Computed values

GaInNiO$_4$ (No. 74); r²SCAN+U (remark: without LO-TO splitting); maximum zone-center phonon frequency (no LO-TO splitting) 695 cm⁻¹
Ag$_2$KAsO$_4$ (No. 121); r²SCAN; volume 15.3 Å^3/atom [experiment: volume 15.42 Å³/atom (293 K, diffraction)]